First-principles data

Calculations on Ca₂TaPt₄Si₃ (space group No. 115) with optB86b-vdW yield a density of states within about 0.2 eV of the Fermi level of 0.677 states/eV per atom.

Calculations on LiGaGeSe₄ (space group No. 82) with HSE06 yield a computed smallest direct gap of 2.960 eV and a hole mass (harmonic mean over directions) of 0.574 m_e.

With vdW-DF-cx, we obtain for PbCdSTe (space group No. 160) (remark: doubtful: the gap is so narrow that the bands may be crossed or inverted) a computed smallest direct gap of 0.569 eV.

With LDA, we obtain for Co2NiAg3 (space group P3m1) a density of states within about 0.2 eV of the Fermi level of 1.069 states/eV per atom, a spin polarisation near the Fermi level of -69.48 % and a largest spin moment on one atom of 1.712 μB.

Calculations on BaIrGa6 (space group P4/mmm) with SevenNet-0 (machine-learned potential) (remark: without LO-TO splitting) yield a highest zone-center phonon of 192 cm-1.

Calculations on Ag₄Zn₂SnSiO₈ (space group No. 1) (-1.6% (100) biaxial strain) with GW (G0W0 from r2SCAN) yield a computed band gap of 1.5 eV.

With LDA, we obtain for C₄N₅S₃ (space group No. 2) (at 4.5 GPa) a density of states within about 0.4 eV of the Fermi level of 0.147 states/eV per atom.

Calculations on BeAg₂SnSe₄ (space group No. 121) with PET-MAD-S 1.6 (machine-learned potential) yield a shear modulus (Hill average) of 19.33 GPa, a Young's modulus (Hill average) of 51.66 GPa, an elastic constant C11 of 63.76 GPa, an elastic constant C12 of 46.15 GPa, an elastic constant C13 of 42.72 GPa and an elastic constant C33 of 85.24 GPa.

Calculations on LiScNiSi (space group F-43m) with SCAN (remark: doubtful) yield an electron effective mass of 0.86 m_e.

Calculations on Ta₃Ni (space group No. 223) with r2SCAN yield a density of states within about 0.2 eV of the Fermi level of 0.925 states/eV per atom, a shear modulus (Hill average) of 104.3 GPa, a Young's modulus (Hill average) of 269.3 GPa, an elastic constant C11 of 429.0 GPa, an elastic constant C12 of 107.0 GPa and an elastic constant C44 of 77.50 GPa.

Calculations on TlAlO₂ (space group No. 46) with RPA@r2SCAN yield a formation energy of -2.4 eV/atom.

Calculations on Ba4PbSeI2 (space group P2/m) with WC yield a formation energy of -1.5 eV/atom.

With r2SCAN, we obtain for TaCo₂ (space group No. 227) (ε_[111] = -4.5%, uniaxial) a magnetic moment of 0.9 μB/atom.

Calculations on Cu₇Cd (space group No. 225) (at 20 GPa) with r2SCAN yield a density of states within about 0.2 eV of the Fermi level of 0.278 states/eV per atom.

Calculations on Cd₃HgSe₄ (space group No. 160) with DD-PBE0 yield a computed band gap of 0.7 eV.

Calculations on Dy2BiO2 (space group I4/mmm) with HSE06 yield a largest spin moment on one atom of 4.924 μB.

With TPSS, we obtain for BaSnO₃ (space group No. 166) (remark: doubtful: it includes the strain energy of another functional's geometry) a formation energy of -2.2 eV/atom.

With PBEsol, we obtain for Zr2Ti2Fe2As3 (space group P1) a volume of 15 Å³/atom.

With r2SCAN, we obtain for YAgSn (space group No. 186) (+1.2% (0001) biaxial strain) a strain normal to the (0001) plane of -0.768 %.

With PBEsol, we obtain for AgIn₈ (space group No. 139) (at 4 GPa) a volume of 23 Å³/atom.

Calculations on Ga₄AlP₅ (space group No. 160) (+0.8% (0001) biaxial strain) with PET-OMAD-S+D3(BJ) (machine-learned potential) yield an energy relative to the unstrained cell of 1.463 meV/atom and a mean in-plane stress, positive in tension of 1.454 GPa.

Calculations on AuAlS₂ (space group No. 84) with PBEsol (remark: doubtful: it relaxed to a cell whose proportions differ from the given one's by over 8%) yield an electron effective mass of 0.50 m_e.

Calculations on NbAu₂ (space group No. 71) with r2SCAN yield a volume of 17 Å³/atom. Measurements on NbAu2 (P6/mmm) find a volume of 16.69 Å³/atom (diffraction).

With PBE0, we obtain for LuTaS₄ (space group No. 13) a computed smallest direct gap of 2.549 eV and a median energy of the optical transitions of 5.948 eV.

Calculations on Bi₃InS₆ (space group No. 166) (R3̄m-ordered, unlike-pair fraction 0%) with rev-vdW-DF2 yield a formation energy of -0.5 eV/atom.

Calculations on Ta₂W₅ (space group No. 166) with WC yield a density of states within about 0.2 eV of the Fermi level of 0.379 states/eV per atom.

Calculations on V₂FeC₂ (space group No. 36) with PBEsol yield a volume of 9 Å³/atom.

With HSE06, we obtain for gamma-Ba₄Ta₂O₉ (space group No. 176) a computed band gap of 5.7 eV.

With WC, we obtain for Zn₄Te₂SSe (space group No. 8) an electron effective mass of 0.11 m_e.

Calculations on Zr₆WSb₂ (space group No. 189) with PET-OMat-S (machine-learned potential) yield an elastic constant C44 of 58.72 GPa, a Poisson's ratio (Hill average) of 0.325, a longitudinal speed of sound in a polycrystal of 4.528 km/s, a transverse speed of sound in a polycrystal of 2.307 km/s and an elastic Debye temperature of 273.6 K.

With CHGNet 0.3.0 (machine-learned potential), we obtain for Mo₇Co₆ (space group No. 166) (ε_[11̄00] = +1.5%, uniaxial) an energy relative to the unstrained cell of 1.333 meV/atom and a uniaxial stress, positive in tension of 2.265 GPa.

With r2SCAN, we obtain for Li₂MgZnN₂ (space group No. 160) a volume of 10 Å³/atom.